When triclinic Mo₂W₉Si₁₆ [P1, no. 1] (dopants on nearby sites) is calculated with r²SCAN, the minimum distance between the two molybdenum atoms is 2.393 angstrom. Experimentally, CoSe2 (Pa-3) has a volume of 16.76 Å³/atom (diffraction). When orthorhombic CoSe2 [Pnnm] is calculated with GGA-PBEsol, the volume per atom is 16.4 Å^3/atom. When the tetragonal AuNbZr₂(1 1 0) surface [P4/mmm, no. 123] (7.3 Å thick film) is calculated with MACE-MPA-0 (machine-learned potential), the surface energy is 1.55 J/m². When the (100) surface of BaMgGaSn2 [I-4m2] (7.0 Å film) is calculated with MS0 (remark: doubtful: it includes the strain energy of another functional's geometry), the surface energy is 0.65 J/m². When a gallium-for-aluminum substitution (GaAl) in cubic AlZnAgSc [F4̄3m, no. 216] (on 1 of 8 sublattice sites) is calculated with vdW-DF3-opt1, the ΔE_sub is 0.21 eV. We ran BEEF-vdW on the trigonal SnAuAs(112̄0) surface [P3m1, no. 156] (9.8 Å thick film) (remark: doubtful: it includes the strain energy of another functional's geometry) and found that its surface energy is 0.50 J/m². When W substituting for Cr (site 3 of 3) in Ba5Cr5O14 [P-3m1] (1 in 5) is calculated with GGA-PBEsol (remark: not the ground state), the net spin magnetization integrated over the cell is 10 μ_B and the max. atomic spin moment ms is 2.409 μ_B. We ran HSE on orthorhombic ordered Hf₁.₂₅Zr₀.₇₅N₂O [Imm2, no. 44] and found that its theoretical density is 6.397 g/cm3, its ⟨dNN⟩ is 2.024 angstrom, its cell length a is 5.646 angstrom, its unit cell dimension b is 11.29 angstrom, its cell parameter along the c axis is 10.93 angstrom and its mean separation ⟨d⟩ between hafnium and its 5 closest neighbors is 2.101 angstrom. We ran HSE on N substituting for O (site 1 of 9) in La4LuScO9 [Cm] (1 in 18) and found that its ΔE_sub is 5.28 eV. We ran HISS+SOC on the (100) surface of LaAgO [P4/nmm] (10.0 Å film) and found that its theoretical direct gap Eg,dir is 0.205 eV. When cubic VPrO₃ [Pm3̄m, no. 221] is calculated with GGA-PBEsol, the theoretical band gap Eg is 0.00 eV. When the (110) surface of Ag2HgGeSe2Te2 [Fmm2] (15.3 Å film) is calculated with r2SCAN+rVV10, the ionization energy is 5.32 eV. When the cubic PdRhScMg(1 1 0) surface [F4̄3m, no. 216] (8.9 Å thick film) is calculated with GGA-PBEsol, the electron work function is 4.08 eV. We ran GGA-PBEsol on orthorhombic GaHf₅ [Cmmm, no. 65] and found that its volume per atom is 20.1 Å^3/atom. We ran rMS-RPBEl on orthorhombic Ag₃Y₅Ca [Amm2, no. 38] (remark: doubtful: it includes the strain energy of another functional's geometry) and found that its energy of mixing ΔE_mix (reference states: Ca₂Ag and Y₂Ag, both in space group P6̄2m) is 37.53 meV per atom. When Ta4Se3S5 [Cm] is calculated with r²SCAN (remark: doubtful: it includes the strain energy of another functional's geometry), the heat of formation is -1.07 eV atom⁻¹. We ran GGA-PBEsol on the orthorhombic Zr₆C₂O(0 1 0) surface [Pnnm, no. 58] (5.6 Å thick film) and found that its electron work function is 3.10 eV. We ran GGA-PBEsol on Pd14ZnAs [Amm2] and found that its DOS within ~0.4 eV of EF is 1.171 states/eV per atom. When the monoclinic ordered Cd₀.₇₅Zn₀.₂₅S₀.₇₅Se₀.₂₅(0 1 0) surface [Cm, no. 8] (10.2 Å thick film) is calculated with Stillinger-Weber (force field), the surface energy is 0.90 J/m². We ran vdW-DF3-opt1 on trigonal ordered ZrTaSe₃.₅S₀.₅ [P3m1, no. 156] (distant dopant pair) (remark: doubtful: it includes the strain energy of another functional's geometry) and found that its pair interaction energy E_int (negative values indicate attraction) is -0.110 eV. When a neutral tellurium vacancy defect (VTe) (site 3 of 5) in monoclinic GaCu₄Te₅ [Cm, no. 8] (30-atom simulation cell) is calculated with BEEF-vdW, the DOS within ~0.4 eV of EF is 0.582 states/eV per atom. We ran HSE on tetragonal Cu₃PdLa₂As₄ [P4̄m2, no. 115] and found that its DOS within ~0.4 eV of EF is 0.240 states/eV per atom. We ran r²SCAN on neutral interstitial germanium (Geᵢ) in orthorhombic Cu₂Sr₃Ge₃ [Cmcm, no. 63] (32-atom simulation cell) and found that its largest atomic shift in the host crystal is 0.460 angstrom. We ran HSE on a neutral tantalum vacancy defect (VTa) in tetragonal TaYGe [I4/mmm, no. 139] (30-atom simulation cell) and found that its DOS within ~0.4 eV of EF is 0.678 states/eV per atom.